Computed values

Li5NbO5 (space group C2/m, monoclinic) by r2SCAN → mean atomic volume 9.7 Å^3/atom
PbBi2Te4 (space group R-3m, rhombohedral), temperature: 600, bands: hse06, carriers: holes, doping: 19 by AMSET without the carriers' screening of phonons (r2SCAN's bands fitted to HSE06's, with spin-orbit coupling) → Fröhlich scattering fraction for holes in the impurity-free crystal at 600 K 82 %, intrinsic hole–polar-phonon scattering rate at 600 K 121.8 per ps, Seebeck coefficient calculated with AMSET at 600 K and a hole concentration of 10¹⁹ cm⁻³ 284 μV K⁻¹
LaScGaN3 (space group Cc, monoclinic) by r2SCAN → calculated minimum direct band gap 2.45 eV
CuMgInTe3 (space group Cm, monoclinic) by strained cells' levels (r2SCAN, without spin-orbit coupling) → conduction-band deformation potential 4.4 eV
ReB3 (space group P-6m2), (10-10) surface by r2SCAN → surface energy σ 2.89 J m-2
B1 scandium monosulphide by r2SCAN → phonon-limited resistivity at 300 K along the most conductive direction (r2SCAN, with any spin-orbit correction) 31.75 micro-ohm cm
HoCr6Ge4 (space group C2, monoclinic) by r2SCAN (remark: 4f moments left out; the magnetic order is undecided) → highest magnetic moment on any atom 3.14 Bohr magnetons, volume magnetization μ_0M 0.00 T, absolute value of the spin polarization at E_F 0.00 %, ferromagnetic stabilization energy relative to the lowest competing magnetic order -240.4 meV per magnetic atom
TiAl3-type TaPt3 by linear response in r2SCAN → λ_ep (r2SCAN) 0.22
barium metaniobate (space group R3m, rhombohedral) by HSE06 → calculated minimum direct band gap 3.46 eV; vs experimental value: BaNb2O6 (C2221): band gap 3.77 eV (powder, diffuse reflectance)
Sr3MoO6 (space group P2_1/c, monoclinic), temperature: 300 by r2SCAN → max. principal κ_L (300 K, BTE, r2SCAN) 1.43 W/m-K, direction-averaged phonon thermal conductivity of the isotopically pure crystal at 300 K from the Boltzmann transport equation with r2SCAN 1.33 W/m-K, relative weight of four-phonon processes in the scattering of heat-conducting phonons at 300 K (r2SCAN Boltzmann transport) 7.7 %, phonon mean free path at which the normalized cumulative κ_L reaches 0.5 (BTE with r2SCAN, T = 300 K) 16.4 nm, aa component of the lattice thermal conductivity tensor at 300 K (BTE with r2SCAN force constants) 1.22 W/m-K, b-axis lattice thermal conductivity at 300 K from the Boltzmann transport equation with r2SCAN 1.38 W/m-K
Nb3AlC2 (space group P63/mmc) by G₀W₀@r2SCAN → inelastic lifetime τ of 2 eV electrons in the G0W0 approximation 8.7 fs, G0W0 electron inelastic scattering length at 2 eV 3.1 nm, G0W0 electron inelastic scattering length at 5 eV 0.7 nm, G0W0 hole lifetime at 2 eV 10.6 fs, hole IMFP at 2 eV (G0W0) 3.4 nm
(001) YHf3S6 surface (space group C2/m, monoclinic) by r2SCAN+rVV10 → work function Φ 2.22 eV
MgAl2Te4 (space group I-4), gap: HSE06, wavelength: 248, period: 100, width: 30, height: 150 by an index that was given by hand (remark: a lower bound, with an index that was given by hand) → wire-grid polarizer extinction ratio at 248 nm 66.1 dB
NbBO4 (space group I41/amd) by HSE06 → mean atomic volume 8.8 Å^3/atom; vs experimental value: volume 8.81 Å³/atom (diffraction)
Ni2CrVO6 (space group R3, rhombohedral) by r2SCAN+U → highest magnetic moment on any atom 2.30 Bohr magnetons, volume magnetization μ_0M 0.12 T, ferromagnetic stabilization energy relative to the lowest competing magnetic order -55 meV per magnetic atom
theta-Al2O3 (space group C2/m) by r2SCAN → crystal density 3.62 g/cc, crystal binding energy relative to isolated atoms 6.43 eV atom⁻¹; vs experimental value: density 3.56 g/cm³ (θ, monoclinic); Al2O3 (phase not stated): cohesive energy 734.05 kcal/mol (enthalpy of atomisation at 298.15 K)